Simulation summary

- AlB<sub>3</sub>N<sub>4</sub> (P-43m), ε = -1.5% along [110], all other strain components zero: DD-RSH-CAM computed direct gap E<sub>g</sub>,dir 5.726 eV
- PbCO<sub>2</sub>Cl (C2/m), (010) in-plane biaxial strain of +2%: vdW-DF-C09 computed direct gap E<sub>g</sub>,dir 2.878 eV
- CsRbNaAlH6 (F-43m), -0.5% biaxial strain in the (001) plane: AM05 computed direct gap E<sub>g</sub>,dir 2.493 eV
- Ge3SSeTe (Cm, #8): SOGGA11-X computed direct gap E<sub>g</sub>,dir 1.910 eV
- HgGa<sub>4</sub>P<sub>4</sub>Se (R3m), (0001) in-plane biaxial strain of +1.5%: optB86b-vdW computed direct gap E<sub>g</sub>,dir 0.617 eV
- Cu<sub>2</sub>TiTe<sub>3</sub> (Imm2): HSE06 hybrid DFT computed direct gap E<sub>g</sub>,dir 1.179 eV
- HfTiS4 (P-3m1): r²SCAN+D3(BJ) computed direct gap E<sub>g</sub>,dir 0.713 eV
- Rb<sub>2</sub>ZrCl<sub>4</sub>Br<sub>2</sub> (I4/mmm): RS-DDH computed direct gap E<sub>g</sub>,dir 5.708 eV; vs experiment: Rb2ZrCl4Br2 (alloy, Fm-3m): optical gap = 3.78 eV (optical band gap)
- zinc silicon nitride (ZnSiN<sub>2</sub>) (R-3m): GGA-PBEsol computed direct gap E<sub>g</sub>,dir 2.811 eV
- HgSnF6 (R-3): AM05 computed direct gap E<sub>g</sub>,dir 2.652 eV
- PbSnSSe (R3m), at 2 GPa: HSE06 hybrid DFT (remark: doubtful: the gap is so narrow that the bands may be crossed or inverted) computed direct gap E<sub>g</sub>,dir 0.128 eV
- indium orthophosphate (InPO<sub>4</sub>) (I-4): DD-r²SCANH computed direct gap E<sub>g</sub>,dir 8.320 eV